Calculated properties

| Formula | Symmetry | System | Method | Remark | Maximum zone-center phonon frequency (no LO-TO splitting) [cm-1] | measured |
|---|---|---|---|---|---|---|
| ZrTi<sub>2</sub>S<sub>2</sub>Se<sub>4</sub> | C2, #5 | - | rVV10 | without LO-TO splitting | 311 | - |
| CoCu<sub>5</sub> | P4/mmm, #123 | +1.5% strain applied along the [001] axis | MEAM (force field) | without LO-TO splitting | 218 | - |
| ordered ZnS<sub>0.25</sub>Te<sub>0.75</sub> | P3m1, #156 | - | r²SCAN | without LO-TO splitting | 306 | - |
| VPd<sub>7</sub> | I4/mmm, #139 | +1% strain applied along the [110] axis | PET-OMAD-S (machine-learned potential) | without LO-TO splitting | 238 | - |
| Pd<sub>2</sub>In<sub>3</sub> | P-3m1, #164 | - | GGA-PBEsol | doubtful: the k-mesh, or the interpolation on it, may be too coarse; without LO-TO splitting | 179 | - |
| Ti<sub>2</sub>PtS<sub>4</sub>Se<sub>2</sub> | C2/m, #12 | - | r2SCAN+D3(BJ) | without LO-TO splitting | 367 | - |
| BaSr2CaPt | P4/mmm | - | GGA-PBEsol | without LO-TO splitting | 188 | - |
| Cs2PdTe2 | Immm | - | PET-OMAD-S (machine-learned potential) | without LO-TO splitting | 198 | - |
| ScSbSe<sub>3</sub> | P2<sub>1</sub>/m, #11 | +2% strain applied along the [100] axis | rVV10 | without LO-TO splitting | 246 | - |
| Mg<sub>2</sub>CdZnO<sub>4</sub> | P-4m2, #115 | - | DFT-LDA | without LO-TO splitting | 626 | - |
| nickel monotelluride (NiTe) | R-3m, #166 | -1% strain applied along the [1-100] axis | rVV10 | without LO-TO splitting | 228 | - |
| TaTiSi2C4 | P3m1 | - | GGA-PBEsol | without LO-TO splitting | 822 | - |
| RhPtNiAl<sub>3</sub> | P4mm, #99 | - | PET-OMAD-S (machine-learned potential) | without LO-TO splitting | 351 | - |
| MgPt<sub>2</sub>In | P4/mmm, #123 | - | PET-MAD-S 1.6 (machine-learned potential) | without LO-TO splitting | 316 | - |
| carbon (C) | Fd-3m, #227 | - | rev-vdW-DF2 | without LO-TO splitting | 1293 | highest zone-centre phonon = 1331 cm⁻¹ (diamond, Raman) |
| LaAgO | P4/nmm, #129 | - | SevenNet-l3i5 (machine-learned potential) | without LO-TO splitting | 441 | - |
| BaOsAsO6 | P312 | - | GAM | not the ground state; without LO-TO splitting | 682 | - |
| Cs<sub>2</sub>MoOBr<sub>5</sub> | I4mm, #107 | +1.5% (001) biaxial strain | GGA-PBEsol | without LO-TO splitting | 961 | - |
| BeMg<sub>4</sub>S<sub>5</sub> | I-4m2, #119 | - | GGA-PBEsol | without LO-TO splitting | 532 | - |
| Au<sub>3</sub>BiTe<sub>4</sub> | C2/m, #12 | fixed Ag<sub>3</sub>BiTe<sub>4</sub> cell | GGA-PBEsol | without LO-TO splitting | 162 | - |
| barium dioxide (BaO<sub>2</sub>) | Cmcm, #63 | -3.6% strain applied along the [010] axis | GAM | without LO-TO splitting | 835 | unstrained BaO2 (I4/mmm): highest zone-centre phonon = 843 cm⁻¹ (powder, Raman) |
| ordered LiCl<sub>0.75</sub>Br<sub>0.25</sub> | Pm-3m, #221 | +2.4% biaxial (001) strain at constant perpendicular cell length | r²SCAN | without LO-TO splitting | 294 | - |
| Cs<sub>2</sub>NaCdF<sub>6</sub> | Fm-3m, #225 | +1.2% (001) biaxial strain | PET-MAD-S 1.6 (machine-learned potential) | without LO-TO splitting | 423 | - |
| zincblende indium(III) nitride | - | at 2.5 gigapascals | r²SCAN | without LO-TO splitting | 472 | InN (F-43m): highest zone-centre phonon = 457 cm⁻¹ (film, Raman scattering) |